Within r²SCAN0, SrLiAs [No. 194] is found to have a volume of 23.6 Å³ per atom. Measurements on SrLiAs (Pnma) find a volume of 23.13 Å³/atom (295 K, diffraction).
MgHfTe2 [P63/mmc] was studied in AM05, where its calculated VBM–CBM gap equals 0.00 eV.
Within DFT-r2SCAN, Fe5Pt6Co [Cmmm] is found to have a calculated density of 15.06 g cm⁻³, an avg. NN distance rNN of 2.650 Å, a unit-cell parameter a of 3.859 Å, a b of 11.61 Å, a cell length c of 7.423 Å and a Co-site bond length averaged over the 12 nearest neighbours of 2.670 Å.
CuInSTe [R3m] was studied in DFT-HSE06, where its DOS near EF (about ±0.2 eV) equals 0.155 states/eV per atom, its Hill shear modulus equals 17.80 GPa, its VRH Young's modulus equals 48.27 GPa, its elastic constant C11 equals 83.11 GPa, its elastic constant C12 equals 50.33 GPa and its elastic constant C13 equals 34.54 GPa.
Within DFT-r2SCAN, Ga6P3AsSb2 [P3m1] is found to have a volume of 23.4 Å³ per atom.
C12H10CuN12 [No. 2] (+1.5% biaxial strain parallel to (001), zero out-of-plane strain) was studied in rVV10, where its magnetic moment equals 0.03 μB per atom.
Within DFT-PBEsol, Li2ZnBr2I2 [No. 1] (uniaxially strained by +2% along [010]) is found to have a volume of 30.1 Å³ per atom.
Within r²SCAN+D3(BJ), HNiS2 [No. 31] (lattice fixed to that of HRhS2) is found to have a DOS near EF (about ±0.2 eV) of 0.359 states/eV per atom.